Computed values

Calculations on a sheet of GaS in R-3m (1 layer) with PBE+D4 yield a theoretical Eg^dir of 2.529 eV. Experimentally, GaS (3-layer polytype, R-3m) has a band gap of 2.55 eV (film, room-temperature photoluminescence).

With PW91, we obtain for a (001)-oriented film of potassium iodide (KI) (about 10 Å thick, with Cs for the outermost K) a theoretical Eg^dir of 3.889 eV.

Calculations on an atomically thin sheet of PbSnO₂ in #129 (1 layer) with r²SCAN yield a theoretical Eg^dir of 3.013 eV.

With PBEsol, we obtain for Th2S3-type titanium(III) oxide in #62 (remark: doubtful: the gap is so narrow that the bands may be crossed or inverted) a theoretical Eg^dir of 0.178 eV.

With HSE06@PBE, we obtain for Ga₂In₄TeSe₅ in #8 a theoretical Eg^dir of 0.891 eV.

Calculations on the (001) surface plane of calcium magnesium silicide (CaMgSi) in #62 (8.2 Å film) with HSE06 yield a theoretical Eg^dir of 0.507 eV. Measurements on bulk CaMgSi (Pnma) find a band gap of 0.26 eV (photoemission).

With PBE, we obtain for rutile-type zirconium dioxide (100) (9.7 Å film) a theoretical Eg^dir of 3.798 eV. In experiments on bulk ZrO2 (monoclinic, P21/c), the smallest direct gap is 5.3 eV (electron energy loss spectroscopy).

With HSE06@PBE, we obtain for an atomically thin sheet of ZrHfS₄ in #12 (2 layers) a theoretical Eg^dir of 2.004 eV.

Calculations on barium zirconate (BaZrO₃) in #140 with PBE0@PBE yield a theoretical Eg^dir of 5.745 eV. When BaZrO3 (cubic perovskite, Pm-3m) is measured, the smallest direct gap is 4.86 eV (UV-visible transmittance).

With RPBE+D3, we obtain for InKTe₂ in #140 a theoretical Eg^dir of 1.281 eV.

With r²SCAN, we obtain for the (010) surface plane of zuktamrurite (iron diphosphide) (16.9 Å film) (remark: doubtful) a theoretical Eg^dir of 0.507 eV.

With PBEsol, we obtain for the (100) surface plane of hafnium germanate (HfGeO₄) in #65 (13.1 Å film) a theoretical Eg^dir of 1.214 eV.

Calculations on the (001) surface of Rb5H4Cl in I4/mmm (6.2 Å film) with PBE+D3(BJ) yield a theoretical Eg^dir of 2.892 eV.

With HSE06@PBE, we obtain for the (10-10) surface of Cs2ZrF6 in P-3m1 (10.7 Å film) a theoretical Eg^dir of 8.494 eV.

With LDA, we obtain for an atomically thin sheet of Sn₂GeSe₆ in #12 (1 layer) a theoretical Eg^dir of 0.315 eV.

With optB88-vdW, we obtain for the (11-20) surface plane of LGSe (LiGaSe₂) in #160 (10.1 Å film) a theoretical Eg^dir of 0.998 eV. When bulk LiGaSe2 (Pna21) is measured, the band gap is 3.34 eV (single crystal, 298 K).